First-principles data

Within mTASK, Mn$_3$HgTe$_4$ (No. 1) is found to have a theoretical E$_g$ of 1.97 eV.
graphite (C) (P63/mmc) (started as P63/mmc) was studied in rev-vdW-DF2, where its cell volume per atom equals 8.7 Å^3/atom. In experiments on it, the volume is 8.82 Å³/atom (diffraction).
Within r2SCAN, Cd$_2$OSe (No. 62) is found to have a formation energy per atom of -0.89 eV per atom.
InAl$_3$P$_3$Sb (No. 38) was studied in M05-2X, where its theoretical minimum direct band gap equals 2.771 eV.
Li$_2$Mg$_2$TlGaO$_6$ (No. 5) ((001)-plane biaxial strain: +1.5%) was studied in r²SCAN+D3(BJ), where its frequency of the lowest Γ-point optical mode (negative values denote imaginary frequencies) equals 127.9 1/cm, its average ε$_∞$ equals 4.021 and its polarization-averaged long-wavelength refractive index equals 2.005.
Within r2SCAN, HfSnO$_4$ (No. 119) is found to have a static dielectric constant κ of 10.1.
Within MACE-MPA-0 (machine-learned potential), HfZr$_2$O (No. 65) is found to have a cell volume per atom of 17.1 Å^3/atom.
Cu$_2$ZnSnSeTe$_3$ (No. 8) ((001)-plane biaxial strain: +1%) was studied in r2SCAN, where its cell volume per atom equals 27.4 Å^3/atom.
Sr$_2$Mn$_2$OTe$_2$F$_2$ (No. 139) (-0.5% uniaxial strain parallel to [110]) was studied in r2SCAN, where its frequency of the lowest Γ-point optical mode (negative values denote imaginary frequencies) equals 70.33 1/cm.
Ta$_2$ZrC$_2$Si (No. 107) was studied in PET-MAD-S 1.6 (machine-learned potential), where its formation energy per atom equals -0.44 eV per atom.
CsRbV$_2$N$_4$ (No. 216) (-2% uniaxial strain parallel to [110]) was studied in r2SCAN, where its cell volume per atom equals 17.6 Å^3/atom.
CsRbHg$_2$Bi$_2$ (No. 99) was studied in r²SCAN+SOC, where its average DOS within approximately ±0.2 eV of the Fermi level equals 0.260 states/eV per atom.